r²SCAN gives Zn₄TiSnO₈ (No. 26) a net moment of 0.00 μB/atom.
r²SCAN predicts that RhIrO₄ (No. 14) has a density of 9.47 g/cm³, a cohesive energy of 4.96 eV/atom and a states at Fermi level of 0.528 per eV per atom.
r²SCAN gives LuAu₂Si₂ (No. 139) a net moment of 0.00 μB/atom.
r²SCAN gives Li₂Mg₂TeO₆ (No. 12) an electronic permittivity of 3.01, a lowest optical vibration of 133 cm⁻¹, a highest vibration at Γ, with the longitudinal shift of 752 cm⁻¹ and a frequency of Li in step with its own copies of 314 cm⁻¹.
r2SCAN+rVV10 predicts that LiZrRuRh (No. 216) has a mean absorption of a small sphere in water from 700 to 1350 nm of 2.8 μm² per μm³ and a mean absorption of a small sphere in water from 400 to 700 nm of 15.7 μm² per μm³.
r2SCAN+rVV10 predicts that Sn₂Sb₂Te₂Se₃ (No. 164) has a density of 6.16 g/cm³, an energy above competing phases of 15 meV/atom, a cohesive energy of 3.15 eV/atom and a states at Fermi level of 0.00 per eV per atom.
GW (G0W0@r2SCAN) predicts that CdInGaTe₄ (No. 82) has a calculated band gap of 2.03 eV.
r2SCAN+rVV10 gives ordered CsHg₂.₅Cd₀.₅ (No. 38) an energy of formation of -0.18 eV/atom.
PBEsol, Reuss's bound at 300 K gives Th3P4-type Th₃As₄ a Reuss bulk modulus at 300 K by PBEsol of 103.7 GPa.
GGA-PBE predicts that CeMo₂P₂ (No. 139) has an energy of formation of -0.71 eV/atom.
In the lab, LaNi2 (Fd-3m) shows a volume of 15.86 Å³/atom (diffraction). GGA-PBE predicts that LaNi₂ (No. 141) has a volume of 19.4 Å³/atom.
r2SCAN+rVV10 gives K₂Cu₇Te₆ (No. 155) a net moment of 0.00 μB/atom.
r2SCAN+rVV10 gives Rb2HgTe2 (Ibam) a volume of 41.0 Å³/atom.
Measurements on CuGaS2 (I-42d) find a volume of 18.75 Å³/atom (diffraction). r²SCAN predicts that CuAu-type copper gallium disulfide has a volume of 18.6 Å³/atom.
r²SCAN gives ZrN₂ (No. 140) a net moment of 0.00 μB/atom.
HSE predicts that strontium carbonate (No. 160) has a calculated least direct gap of 6.68 eV.
r2SCAN+rVV10 gives ordered Tc₃SnSb₁.₅As₄.₅ (No. 5) an energy of formation of -0.26 eV/atom.
r²SCAN predicts that Ag2Hg9Sb4I8 (P-4) has a density of 6.51 g/cm³ and a cohesive energy of 1.52 eV/atom.
r²SCAN predicts that HfZrB₂O (No. 160) has a volume of 10.8 Å³/atom.
r²SCAN gives CaPtAs (No. 194) a volume of 21.4 Å³/atom.
GGA-PBEsol gives LiZnSi (No. 216) a volume of 16.1 Å³/atom.
r2SCAN+rVV10 gives TiCuGa (No. 194) a largest atomic moment of 0.52 μB, a magnetisation of 0.00 T, a size of the spin polarisation at Fermi level of 0.0 % and a lead of parallel spins over the best other order of -6 meV per magnetic atom.
r²SCAN gives KBaCoH₆ (No. 216) an energy of formation of -0.47 eV/atom.
r2SCAN+rVV10 predicts that calcium bromide chloride (No. 62) has a density of 3.14 g/cm³ and a cohesive energy of 4.21 eV/atom.
GGA-PBEsol predicts that Cr₂CN (No. 187) has a density of 6.84 g/cm³ and a states at Fermi level of 0.58 per eV per atom.
r²SCAN predicts that Li₁₁BiO₇ (No. 15) has a net moment of 0.00 μB/atom.
r²SCAN gives CsRaSn₄ (No. 216) a net moment of 0.00 μB/atom.
r²SCAN predicts that CaPt₂O₆ (No. 162) has a volume of 12.9 Å³/atom.
GGA-PBE gives Ba₂IrC₂ (No. 164) an energy of formation of -0.19 eV/atom.
r²SCAN predicts that SrTmTl5Pb (Immm) (remark: 4f moments left out) has a net moment of 0.00 μB/atom.
r2SCAN with independent particles and HSE06's gap, at long wavelengths predicts that Ba₃(BO₃)As (No. 194) has a long-wave birefringence by independent particles of 0.002 and a long-wave refractive index by independent particles of 2.21.
GGA-PBEsol gives SrZnGeO₄ (No. 82) a density of 4.83 g/cm³.